{"formula": "rhombohedral MgZrSb2", "sg": "R-3m, no. 166", "case": "(11-20)-oriented surface, 4.0 Å thick", "xc": "GGA-PBE", "ionization energy [eV]": 4.94}
{"formula": "GeSiO4", "sg": "P-421m", "case": "(100) surface, 4.4 Å film", "xc": "GGA-PBE", "electron affinity [eV]": 4.19}
{"formula": "ZrTiN2", "sg": "R-3m", "case": "(11-20) surface, 4.7 Å film", "xc": "PET-OMAD-S (machine-learned potential)", "surface energy [J/m2]": 2.94}
{"formula": "brookite (TiO2)", "case": "(010)-oriented surface, 4.6 Å thick", "observed": "TiO2 (brookite, Pbca): mean surface energy 1 J/m² (calorimetry)", "xc": "SevenNet-l3i5 (machine-learned potential)", "surface energy [J/m2]": 0.58}
{"formula": "3R-ZrCl2", "sg": "R3m", "case": "sheet, 2 layers", "xc": "HSE06@PBE", "calculated smallest direct gap [eV]": 2.121}
{"formula": "rhombohedral TiSnSi8C10", "sg": "R3m, no. 160", "xc": "GFN1-xTB (tight binding)", "remark": "doubtful: the gap is so narrow that the bands may be inverted", "hole mass (harmonic mean over directions) [m_e]": 1.277}
{"formula": "Ge4S3Se5", "sg": "C2", "xc": "GGA-PBEsol", "hole mass (harmonic mean over directions) [m_e]": 1.694}
{"formula": "monoclinic SnSSe", "sg": "P21/m, no. 11", "case": "isolated sheet, thickness of 2 layers", "xc": "LDA", "hole mass (harmonic mean over directions) [m_e]": 0.411}
{"formula": "Ba2AlNbO6", "sg": "P4/mmm", "xc": "GGA-PBE", "lattice constant a [Å]": 4.042, "lattice constant c [Å]": 8.093}
{"formula": "orthorhombic YAlGe", "sg": "Cmcm, no. 63", "observed": "volume 20.31 Å³/atom (diffraction)", "xc": "GGA-PBE", "volume [Å³/atom]": 20.5}
{"formula": "MgZnO2", "sg": "R3m", "case": "(11-20) surface, 9.8 Å film", "xc": "PBE+D3", "remark": "doubtful: it includes the strain energy of another functional's geometry", "surface energy [J/m2]": 1.38}
{"formula": "rhombohedral RhCo", "sg": "R-3m, no. 166", "xc": "LDA", "net magnetic moment [μB/atom]": 0.82}
{"formula": "rhombohedral YScO3", "sg": "R3c, no. 161", "observed": "YScO3 (perovskite, Pnma): density 4.931 g/cm³ (from unit-cell volume)", "xc": "GGA-PBEsol", "lattice constant a [Å]": 5.541, "lattice constant c [Å]": 14.29, "density [g/cm³]": 4.768, "mean distance to the nearest neighbour [Å]": 2.092, "shortest distance between two atoms [Å]": 2.059}
{"formula": "cubic Cd4Se3S", "sg": "P-43m, no. 215", "xc": "revPBE", "calculated band gap [eV]": 0.67}
{"formula": "AuBr", "case": "Te substituting for Br in a sheet, 25% Te", "xc": "WC", "remark": "doubtful: the cells may differ in a second way, such as a distortion that only some of them made, so their differences needn't come from the stated change", "work function [eV]": 5.36}
{"formula": "cubic CuAu3Ag2Sn2", "sg": "Pn-3m, no. 224", "xc": "GGA-PBEsol", "volume [Å³/atom]": 17.9}